formula	space group	case	functional	remark	result	experiment
Ge2N2O	Cmc2_1, No. 36	under uniaxial strain of +1% in the [010] direction	HSE06	-	theoretical Eg (direct) 4.529 eV	-
chalcopyrite CuInS2	-	(001) in-plane biaxial strain of +2%	HSE06	-	V/N 22 Å3/atom	unstrained CuInS2 (I-42d): volume 21.20 Å³/atom (diffraction)
fluorite-type NiSi2	-	+2.25% equibiaxial strain in (110), other strain components zero	GFN1-xTB (tight binding)	-	energy relative to the unstrained structure 9.231 meV per atom; ⟨σ∥⟩ (tension positive) 4.033 GPa	-
Si3CO8	C2, No. 5	-	PBEsol	-	static relative permittivity 4	-
Rh3Sn	P6_3/mmc, No. 194	same cell size and shape as Ni3Sn	AM05	doubtful	electronic DOS in a window of about ±0.2 eV centered on the Fermi energy 0.680 states/eV per atom	-
Te4Bi3AsSe2	Cm, No. 8	-	vdW-DF-cx	-	V/N 31 Å3/atom	-
LiNbO3-type ZnTiO3	-	under uniaxial strain of -4.5% in the [0001] direction	r²SCAN+D3(BJ)-ATM	-	static relative permittivity 39	unstrained ZnTiO3 (R-3): static permittivity 19 (ceramic, at 10 GHz)
SiBiSe3	P-31m, No. 162	-	LDA	-	enthalpy of formation -0.4 eV per atom	-
GaAl3P2Bi2	R3m	+1.5% biaxial strain in the (0001) plane	SG4	-	V/N 26 Å3/atom	-
RbCrS2	R3m	-1% biaxial strain in the (10-10) plane	HSE06	-	unit cell dimension c 22.09 Å; ρ 3.926 g/cm³; average nearest-neighbor distance 2.634 Å; shortest center-to-vertex distance in the S coordination polyhedron 2.446 Å; maximum first-shell bond length around sulfur 2.463 Å; strain component in the direction normal to (10-10) 0.575 %	-
pyrochlore Lu2V2O7	Fd-3m	at 6 GPa	HSE06	-	magnetization M 0.2 μ_B/atom	Lu2V2O7 (pyrochlore, Fd-3m) at ambient pressure: saturation moment per atom 0.169 μB (4.2 K)
Sn5GeSi3C	Cm, No. 8	-4.5% equibiaxial strain in (001), other strain components zero	HSE06	-	electronic DOS in a window of about ±0.2 eV centered on the Fermi energy 0.041 states/eV per atom; energy relative to the unstrained structure 56.83 meV per atom; ⟨σ∥⟩ (tension positive) -9.005 GPa	-
Cu4InSn	F-43m, No. 216	-	PET-MAD-S 1.6 (machine-learned potential)	-	enthalpy of formation 0.1 eV per atom	-
Mg6BeSe3Te4	R3m, No. 160	-	PBEsol	-	stiffness matrix element C33 76.64 GPa; stiffness matrix element C44 10.76 GPa; Hill-averaged Poisson ratio 0.351; longitudinal sound speed in the polycrystalline material 4.038 km/s; transverse elastic wave velocity in the polycrystal 1.933 km/s; ΘD (elastic) 211.8 K	-
Ta3InB	Pm-3m	on the lattice of Zr3InB	r²SCAN+SOC	-	theoretical bandgap energy 0.0 eV	-
CrCdInF6	P312, No. 149	-	CAM-B3LYP	-	magnetization M 0.3 μ_B/atom	-